Calculated properties

formula & symmetry & case & functional & result & measured \\
\hline
strontium nitride hydride & R$\bar{3}$m, rhombohedral & - & DFT-PBEsol & C$_{33}$ 63.87 GPa; C$_{44}$ 25.42 GPa; isotropic Poisson ratio (VRH) 0.213; v$_L$ (polycrystal) 4.579 km s⁻¹; v$_t$ (polycrystal) 2.766 km s⁻¹; elastic Debye temperature θ$_D$ 340.2 K & - \\
brucite MgH$_2$O$_2$ & - & - & PBE+D3(BJ) & C$_{33}$ 76.82 GPa; C$_{44}$ 29.00 GPa; isotropic Poisson ratio (VRH) 0.199 & C33 = 46.3 GPa (brucite, trigonal, single crystal, 300 K, Brillouin scattering), C44 = 21.7 GPa (brucite, trigonal, single crystal, 300 K, Brillouin scattering) \\
LiIS$_3$ & P6$_3$, hexagonal & - & DFT-PBEsol & C$_{33}$ 28.05 GPa; C$_{44}$ 1.08 GPa; isotropic Poisson ratio (VRH) 0.324 & - \\
zinc germanium nitride & R$\bar{3}$m, rhombohedral & -1% biaxial strain parallel to (0001) & DFT-PBEsol & C$_{33}$ 444.3 GPa; C$_{44}$ 58.36 GPa; E$_{strained}$ − E$_{unstrained}$ 3.667 meV per atom; average in-plane stress (tensile positive) -5.538 GPa; isotropic Poisson ratio (VRH) 0.297; v$_L$ (polycrystal) 7.155 km s⁻¹ & - \\
AlB2-type titanium diboride & P6/mmm, hexagonal & - & DFT-PBEsol & C$_{33}$ 474.4 GPa; C$_{44}$ 275.6 GPa; isotropic Poisson ratio (VRH) 0.121; v$_L$ (polycrystal) 11.67 km s⁻¹; v$_t$ (polycrystal) 7.662 km s⁻¹; elastic Debye temperature θ$_D$ 1230 K & C33 = 440 GPa (hexagonal, single crystal, 298 K), C44 = 262.6 GPa (single crystal, 300 K), Poisson's ratio = 0.11 (AlB2 type), longitudinal speed of sound = 10.9 km/s (ceramic, density 4.48 g/cm3), transverse speed of sound = 7000 m/s (ceramic), Debye temperature = 1024 K \\
GaAlP$_2$ & P3m1, trigonal & +1% biaxial strain parallel to (0001) & DFT-PBEsol & C$_{33}$ 173.6 GPa; C$_{44}$ 39.01 GPa; E$_{strained}$ − E$_{unstrained}$ 2.379 meV per atom; average in-plane stress (tensile positive) 1.877 GPa; isotropic Poisson ratio (VRH) 0.253; v$_L$ (polycrystal) 6.695 km s⁻¹ & - \\
LaScInN$_3$ & I4mm, tetragonal & - & DFT-PBEsol & C$_{33}$ 185.0 GPa; C$_{44}$ 56.10 GPa; isotropic Poisson ratio (VRH) 0.293; v$_L$ (polycrystal) 5.833 km s⁻¹; v$_t$ (polycrystal) 3.156 km s⁻¹; elastic Debye temperature θ$_D$ 433.3 K & - \\
Nb$_4$Al$_2$CN & P$\bar{3}$m1, trigonal & - & DFT-PBEsol & C$_{33}$ 301.5 GPa; C$_{44}$ 144.3 GPa; isotropic Poisson ratio (VRH) 0.263; v$_L$ (polycrystal) 6.919 km s⁻¹; v$_t$ (polycrystal) 3.925 km s⁻¹; elastic Debye temperature θ$_D$ 538.2 K & - \\